Calculated properties

Q: What does DFT (r2SCAN) give for La9Rh2Sn3 (space group P-3m1)?
A: The volume is 32.3 Å³ per atom.

Q: What does DFT (PBEsol) give for TiRhAgSn (space group F4̄3m, no. 216)?
A: The volume is 16.4 Å³ per atom.

Q: What does DFT (r2SCAN) give for Bi₂TlS₄Cl (space group C2/m, no. 12) (at 1.5 GPa)?
A: The volume is 23.6 Å³ per atom.

Q: What does DFT (PBEsol) give for Mg2NaAlSe4 (space group I-42m)?
A: The volume is 26.2 Å³ per atom.

Task: estimate the DFT (PBEsol) result for CaPdAs (space group P6̄m2, no. 187).
Answer: volume 20.5 Å³ per atom

Q: What does DFT (PBEsol) give for ordered Al₀.₇₅Ga₀.₂₅ (space group Pm3̄m, no. 221)?
A: The volume is 16.4 Å³ per atom.

Task: estimate the DFT (PBEsol) result for Sr₂Zn₃Ga₄Pb (space group P4̄m2, no. 115) (uniaxial strain ∥ [110]: +0.8%).
Answer: volume 21.6 Å³ per atom

Q: What does DFT (PBEsol) give for BaMgAgGa (space group R3m, no. 160) (at 6 GPa)?
A: The volume is 23.8 Å³ per atom.

Task: estimate the GFN1-xTB (tight binding) result for ordered Ge₀.₇₅Si₀.₂₅ (space group P2₁/m, no. 11) (-1% biaxial strain parallel to (001)).
Answer: volume 23.4 Å³ per atom

Q: What does DFT (PBEsol) give for Lu₃CuO₆ (space group P1̄, no. 2) (uniaxial strain ∥ [010]: -3%)?
A: The volume is 12.0 Å³ per atom.

Q: What does hybrid DFT (HSE06) give for RbLiWO₄ (space group P31c, no. 159)?
A: The volume is 18.8 Å³ per atom.

Task: estimate the DFT (r2SCAN) result for Ca₂PtSn (space group Cmc2₁, no. 36).
Answer: volume 25.2 Å³ per atom

Q: What does hybrid DFT (HSE06) give for Sr2CaMgCl8 (space group Immm)?
A: The volume is 29.4 Å³ per atom.

Task: estimate the DFT (r2SCAN) result for Ni₂Se₃ (space group P2₁/m, no. 11).
Answer: volume 17.5 Å³ per atom

Q: What does hybrid DFT (HSE06) give for 8H-SiC (space group P63mc) (-1.6% biaxial strain in the (11-20) plane)?
A: The volume is 10.0 Å³ per atom.
As measured, unstrained SiC (8-layer polytype, P63mc) has a volume of 10.34 Å³/atom (diffraction).

Task: estimate the DFT (r2SCAN) result for Co₄Al₂Si₃Ge (space group Cm, no. 8) (at 5 GPa).
Answer: volume 12.0 Å³ per atom

Task: estimate the DFT (r2SCAN) result for In6NSb5 (space group Pmm2).
Answer: volume 31.1 Å³ per atom

Q: What does r²SCAN+D3(BJ)+SOC give for orthorhombic indium(III) tungstate (-1.5% biaxial strain parallel to (001))?
A: The volume is 17.9 Å³ per atom.
Experimentally, unstrained In2W3O12 (Pbcn) has a volume of 18.38 Å³/atom (diffraction).

Q: What does DFT (r2SCAN) give for InGa₃AsSb₃ (space group Pmm2, no. 25)?
A: The volume is 28.8 Å³ per atom.

Task: estimate the rev-vdW-DF2 result for TiMo₃Se₆Te₂ (space group Imm2, no. 44) (+2.25% biaxial strain parallel to (010)).
Answer: volume 22.6 Å³ per atom

Task: estimate the DFT (PBEsol) result for rhombohedral lanthanum gallium oxide (space group R3̄c, no. 167).
Answer: volume 11.7 Å³ per atom
In experiments on it, the volume is 11.91 Å³/atom (diffraction).

Q: What does rev-vdW-DF2 give for Ta₂ReS₂Se₄ (space group P3m1, no. 156)?
A: The volume is 21.3 Å³ per atom.

Q: What does r²SCAN+rVV10 give for iron hemiboride (Fe₂B) (space group I4/mcm, no. 140) (-2.4% biaxial strain parallel to (001)) (remark: doubtful)?
A: The volume is 8.8 Å³ per atom.
As measured, unstrained Fe2B (I4/mcm) has a volume of 9.24 Å³/atom (diffraction).

Q: What does r²SCAN+D3(BJ) give for Hf₃S₄SeTe (space group P3m1, no. 156) (+0.8% biaxial strain parallel to (0001))?
A: The volume is 24.2 Å³ per atom.